- TiSeS in Imma, superlattice with a 1 + 1 repeat: BLYP V/N 23 Å3/atom
- CoAg$_{2}$NiAl$_{4}$ in Pmmm: MACE-MPA-0 (machine-learned potential) V/N 14 Å3/atom
- Ba$_{2}$ZrPbO$_{6}$ in C2/m: r²SCAN V/N 15 Å3/atom
- nickel carbide in P6$_{3}$22: DFT-LDA V/N 9 Å3/atom
- LaAlTeSe in P1, superlattice with a 2 + 2 repeat: r²SCAN V/N 27 Å3/atom
- SrNiPdGaSi in Pma2, superlattice with a 2 + 2 repeat: GGA-PBEsol V/N 18 Å3/atom
- Co$_{2}$Ni$_{3}$Pt$_{3}$Al$_{4}$ in Pm, superlattice with a 1 + 1 repeat: GGA-PBEsol V/N 13 Å3/atom
- ordered YCd$_{0.5}$Zn$_{0.5}$ in Pmma: r²SCAN V/N 24 Å3/atom
- CaMg2Sb2 in I4/mmm: HSE V/N 28 Å3/atom [observed: CaMg2Sb2 (P-3m1): volume = 28.51 Å³/atom (diffraction)]
- ordered K$_{0.5}$Na$_{0.5}$NbO$_{3}$ in P4mm, superlattice with a 1 + 1 repeat: WC V/N 13 Å3/atom
- MnZnMo$_{2}$O$_{8}$ in P$\bar{1}$, superlattice with a 2 + 2 repeat: GGA-PBEsol V/N 11 Å3/atom
- AgScS2 in I-42d: rVV10 V/N 25 Å3/atom
- ordered Cs$_{0.5}$Rb$_{0.5}$HTe in P2$_{1}$/m, superlattice with a 2 + 2 repeat: SevenNet-0 (machine-learned potential) V/N 37 Å3/atom
- CaCdP in C2/m: GGA-PBEsol V/N 23 Å3/atom
- CuAgSc$_{2}$S$_{4}$ in P222$_{1}$, superlattice with a 2 + 2 repeat: GGA-PBEsol V/N 22 Å3/atom
- AgFeCl$_{3}$I in P1: HSE V/N 36 Å3/atom
- Fe3Pd2Pt2Ni in I4mm, 1 + 1 superlattice: rVV10 V/N 14 Å3/atom
- NaTiS2 in P-3m1: HSE V/N 18 Å3/atom [observed: NaTiS2 (R-3m): volume = 17.87 Å³/atom (diffraction)]
- Ti$_{2}$Cu$_{3}$Ag$_{3}$ in Pmm2, superlattice with a 1 + 1 repeat: GGA-PBEsol V/N 15 Å3/atom
- MgTaPtAu in P4mm, 1 + 1 superlattice: r²SCAN V/N 17 Å3/atom
- TaSe2 in R-3m: rev-vdW-DF2 V/N 22 Å3/atom [observed: TaSe2 (P63/mmc): volume = 21.75 Å³/atom (diffraction)]
- ordered Cd$_{0.5}$Hg$_{0.5}$Se in P$\bar{4}$m2, superlattice with a 1 + 1 repeat: r²SCAN V/N 29 Å3/atom
- ordered Al$_{0.5}$Ga$_{0.5}$N in P3m1, superlattice with a 3 + 3 repeat: r²SCAN V/N 11 Å3/atom
- cadmium titanate in R3c: BEEF-vdW V/N 12 Å3/atom [observed: CdTiO3 (Pna21): volume = 11.03 Å³/atom (diffraction)]
- La2ZnCdSi2 in Imm2, 1 + 1 superlattice: PET-MAD-S 1.6 (machine-learned potential) V/N 24 Å3/atom
- MnPtNi$_{2}$ in I$\bar{4}$m2: GGA-PBEsol (remark: not the ground state) V/N 12 Å3/atom
- BaAg2Ge2 in I4/mmm: GGA-PBEsol V/N 22 Å3/atom [observed: volume = 22.42 Å³/atom (diffraction)]
- Sc$_{4}$RuCu$_{2}$Ga in R$\bar{3}$m: GGA-PBEsol V/N 17 Å3/atom
- MgPt$_{2}$In in P4/mmm: MACE-MPA-0 (machine-learned potential) V/N 17 Å3/atom
- LaRu$_{2}$AsSi in I4mm: MACE-MPA-0 (machine-learned potential) V/N 18 Å3/atom
- YGe2 in I41/amd: HSE12s V/N 22 Å3/atom
- Ca$_{2}$Ni$_{3}$CuSiGe in P3m1, superlattice with a 2 + 2 repeat: SevenNet-0 (machine-learned potential) V/N 18 Å3/atom